Simulation summary

tetragonal CdHgI4 [P-4m2] | MACE-MPA-0+D3(BJ) (machine-learned potential) | formation energy -0.7 eV/atom
K3Au3Sb2 [R-3m] | r2SCAN+D4 (remark: doubtful: it includes the strain energy of another functional's geometry) | formation energy -0.5 eV/atom
rocksalt HfC | DFT-PBEsol (remark: doubtful: it includes the strain energy of another functional's geometry) | formation energy -1.0 eV/atom; vs experiment: formation enthalpy = -208 kJ/mol, or -1.08 eV/atom (NaCl-type)
rhombohedral Ta2MoWO11 [R3m] | DFT (LDA) (remark: doubtful: it includes the strain energy of another functional's geometry) | formation energy -2.7 eV/atom
In3Ga2As5 [Cm] | DFT-PBE | formation energy -0.3 eV/atom
tetragonal YPtCd [I4mm] | PET-OMat-S (machine-learned potential) | formation energy -0.8 eV/atom
Al2PAs [R3m] | DFT-PBE | formation energy -0.5 eV/atom
YSiGeTaO8 [I-4] | vdW-DF-C09 (remark: doubtful: it includes the strain energy of another functional's geometry) | formation energy -2.9 eV/atom
Pt4SeS5Te2, nanosheet | DFT (LDA) (remark: doubtful: it includes the strain energy of another functional's geometry) | formation energy -0.4 eV/atom
tetragonal RuCuAl4 [I422] | DFT-PBEsol (remark: doubtful: it includes the strain energy of another functional's geometry) | formation energy -0.3 eV/atom
Na3As-type Na3Sb | DFT-PBE | formation energy -0.4 eV/atom; vs experiment: formation enthalpy = -212.5 kJ/mol (solution calorimetry in 1 M HCl)
TaNbP2 [Pmm2] | SevenNet-0 (machine-learned potential) | formation energy -0.9 eV/atom
monoclinic NbW3S8 [Pm] | rev-vdW-DF2 | formation energy -0.9 eV/atom
Rb4IrCuC4 [P-3m1] | DFT-PBE (remark: doubtful: it includes the strain energy of another functional's geometry) | formation energy 0.1 eV/atom
rhombohedral InGaO3 [R3c] | DFT-PBEsol | formation energy -1.8 eV/atom
cubic PtInAl [F-43m] | DFT-PBE | formation energy -0.6 eV/atom